| crystal | space group | case | functional | calculated band gap [eV] | measured |
|---|---|---|---|---|---|
| SnSi2O6 | C222, No. 21 | - | PBE0 | 5.92 | - |
| orthorhombic Ca2Si | Pnma | +5.4% shear strain between [100] and [010] | GW (G₀W₀@PBE) | 0.61 | unstrained Ca2Si (Pnma): band gap 0.9 eV (298 K, from conductivity slope or optical absorption edge, not stated which) |
| In2AlN3 | Cmc21, No. 36 | - | PBEsol+D3(BJ) | 0.67 | - |
| t-tellurium | - | +1.5% uniaxial strain along [1-100] | r²SCAN+D3(BJ) | 0.38 | unstrained Te (trigonal, P3121): band gap 0.32 eV (quoted from earlier literature) |
| Y2CdS4 thiospinel | - | at 1 GPa | LDA | 0.81 | - |
| LiMg14BiO16 | P4/mmm, No. 123 | - | PBE0@PBE | 4.01 | - |
| SnReS4 | Imma | - | HSE06 | 0.00 | - |
| PbSnO3 (lead metastannate) | Amm2, No. 38 | - | PBE | 0.87 | PbSnO3 (Fd-3m): band gap 2.8 eV (powder, UV-vis diffuse reflectance) |
| Ba2BiNbO6 | P4/mmm, No. 123 | at 1.5 GPa | LDA | 0.00 | Ba2BiNbO6 (double perovskite, R-3): band gap 2.8 eV (film, 300 K, UV-vis-NIR absorption) |
| ZrNb3Si2Ge2 | Pmm2, No. 25 | - | PBEsol | 0.00 | - |
| ordered In0.75Ga0.25Se | P3m1, No. 156 | -2% biaxial strain in the (0001) plane | LDA | 0.56 | - |
| ZrWMo2N4 | P2/m, No. 10 | at 4.5 GPa | rSCAN | 0.00 | - |
| Mg2LaTaO6 | R-3, No. 148 | - | revPBE | 4.40 | - |
| NbOCl3 | P-421m | +3.6% uniaxial strain along [100], other dimensions held | HSE06@PBE | 4.53 | - |
| Ba2LaTaO6 | Fm-3m, No. 225 | - | HSE06@PBE | 5.19 | - |
| InGa2N3 | P63mc, No. 186 | - | HSE06+D3(BJ) | 1.73 | - |